Simulation summary

Formula, Space group, System, experiment, Functional, Remark, Theoretical smallest direct gap [eV]
In5P3As2, I-4m2, "(100) surface, 6.3 Å film", "In5P3As2 (alloy, F-43m): band gap = 0.93 eV (film, 4 K, photoluminescence)", PBEsol, -, 0.951
Hf2ZrS6, C2/m, "sheet, 1 layer", -, HSE06@PBE, -, 2.260
BiPO4(001) surface, No. 63, 14.4 Å thick film, -, HSE06@PBE, -, 5.462
SnGeSe2, P21/m, -, -, LDA, -, 0.700
AlBNP(11-20) surface, No. 156, 6.3 Å thick film, -, rev-vdW-DF2, -, 1.953
Ga2AlAsSb2, Imm2, -, -, PBEsol, -, 0.214
LuScSbBi(11-20) surface, No. 160, 6.4 Å thick film, -, PBE, doubtful: the gap is so narrow that the bands may be crossed or inverted, 0.088
CuPt-ordered InGaSb2, R3m, "(11-20) surface, 4.5 Å film", "bulk Ga0.5In0.5Sb (alloy, F-43m): band gap = 0.34 eV", PBEsol, -, 1.264
Al3P2As(11-20) surface, No. 156, 9.8 Å thick film, -, r2SCAN, -, 1.333
ordered W0.5Mo0.5Se2, No. 59, "2D sheet, layer count 2", "bulk W0.5Mo0.5Se2 (alloy, P63/mmc): smallest direct gap = 1.56 eV (optical absorption at room temperature)", HSE06@PBE, -, 1.798
In3P2As, P3m1, "(11-20) surface, 8.4 Å film", -, PBEsol, -, 1.122
GeSiCSn, R3m, "(11-20) surface, 3.8 Å film", -, PBE, -, 0.938